Computed values

compound, symmetry, case, measured, functional, remark, result
SnGe2, I4/mmm, -, -, DFT (PBE), -, heat of formation 0.23 eV per atom
PdTa2S6, -, atomically thin sheet, -, DFT-LDA, -, DOS within ~0.2 eV of EF 0.146 states/eV per atom
BaTiO3, Amm2, -1.5% uniaxial strain along [001], unstrained BaTiO3 (P4mm): band gap 3.2 eV, DFT (r2SCAN), -, theoretical bandgap 2.59 eV
B2 RuAl, Pm-3m, -, -, PW91, -, DOS within ~0.2 eV of EF 0.790 states/eV per atom
VN, F-43m, -, -, PW91, -, DOS within ~0.2 eV of EF 1.066 states/eV per atom; average vF 2.351 10⁵ m/s
trigonal Bi3Al2Ga, P3m1, -, -, revTPSS, doubtful, DOS within ~0.2 eV of EF 0.023 states/eV per atom
alpha-GaHO2, Pnma, -, "formation enthalpy -705.1 kJ/mol, or -1.827 eV/atom (powder, from solubility measurements and heat-capacity entropy)", DFT (PBEsol), doubtful: it includes the strain energy of another functional's geometry, heat of formation -1.66 eV per atom
rhombohedral In3AlO6, R3, -, -, SevenNet-0 (machine-learned potential), -, bulk modulus 160 GPa
Sn2SiGeSe8, Pmmm, -, -, DFT (PBEsol), -, heat of formation -0.05 eV per atom
tetragonal PbRuSrBaO6, I-4, -, -, DFT (r2SCAN), -, DOS within ~0.2 eV of EF 0.187 states/eV per atom; degree of spin polarisation around EF 5.15 %; maximum site-projected spin moment 1.893 Bohr magnetons
monoclinic SnSi4Ge5, Cm, +1.5% uniaxial strain along [010], -, PBE0@PBE, -, theoretical bandgap 1.40 eV
Si3GeSn2, I-4m2, +2.25% shear strain between [001] and [110], -, GFN1-xTB (tight binding), -, strain energy 1.329 meV atom⁻¹; shearing stress (τ) 0.731 GPa
NiSi2, Fm-3m, -, -, revPBE, -, DOS within ~0.2 eV of EF 0.307 states/eV per atom; average vF 6.842 10⁵ m/s
orthorhombic AuAgTe, Cmcm, "-4.5% uniaxial strain along [001], other dimensions held", -, DFT (PBEsol), -, strain energy 5.008 meV atom⁻¹; axial stress under uniaxial loading (tensile positive) -1.584 GPa
tetragonal AlScSb2, P4/mmm, -, -, DFT (PBEsol), without LO-TO splitting, highest Γ-point phonon frequency 239 1/cm
BaMg2Sb2, P-3m1, -, -, DFT (PBE), -, heat of formation -0.78 eV per atom
zincblende ZnSe, F-43m, -, band gap 2.8 eV (cubic), PBE+D3(BJ), -, theoretical bandgap 1.34 eV
rocksalt NbC, Fm-3m, -1.5% biaxial strain in the (111) plane, "unstrained NbC (Fm-3m): band gap 0 eV (a metal, no gap)", DFT (PBEsol), -, theoretical bandgap 0.00 eV
Mg2ZrTiS6, R3, -1% uniaxial strain along [11-20], -, DFT (PBE), -, cell volume per atom 20.3 Å³ per atom
ScAl2N3, P3m1, +2% biaxial strain in the (0001) plane, -, DFT (PBEsol), -, ε(0) 10.8
zincblende SiGe, -, +0.75% biaxial strain in the (001) plane, -, GFN1-xTB (tight binding), -, cell volume per atom 23.3 Å³ per atom
cubic Ni3Zr, Pm-3m, -, -, DFT (PBEsol), without LO-TO splitting, highest Γ-point phonon frequency 251 1/cm
PbZnSSe, Amm2, -, -, DFT (PBE), -, DOS within ~0.2 eV of EF 0.270 states/eV per atom; average vF 3.549 10⁵ m/s
InAl3O6, R3, -, -, DFT (PBEsol), -, a-axis lattice constant 4.974 Å; c-axis lattice parameter 13.35 Å; mass density 5.081 g/cc; average nearest-neighbor distance 1.904 Å; minimum first-shell distance around In 2.064 Å; largest In–ligand distance in the first coordination shell 2.278 Å
PtWS4, -, atomically thin sheet, -, DFT (PBEsol), doubtful, WF 4.74 eV
ScB7P8, Pmm2, -, -, SCAN, doubtful: it includes the strain energy of another functional's geometry, heat of formation 0.06 eV per atom
tetragonal Ge5SiN8, I-4, +4.5% shear strain between [100] and [001], -, HSE06@PBE, -, theoretical minimum direct band gap 3.267 eV
trigonal GeNbCSn, P3m1, -, -, LAK, -, DOS within ~0.2 eV of EF 0.599 states/eV per atom
rhombohedral Nb2Li16N8O, R-3, -0.8% biaxial strain in the (0001) plane, -, PET-OMat-S (machine-learned potential), -, cell volume per atom 9.7 Å³ per atom
tetragonal Sn3CdPb2Te6, P4/mmm, +0.5% uniaxial strain along [110], -, DFT (PBEsol), -, cell volume per atom 31.2 Å³ per atom
tetragonal GaScN2, P4/mmm, on the lattice of ScAlN2, -, PW91, -, elastic constant C44 162.7 GPa
trigonal ZrHf2CN2, P-3m1, +3% uniaxial strain along [0001], -, DFT (PBEsol), -, cell volume per atom 12.0 Å³ per atom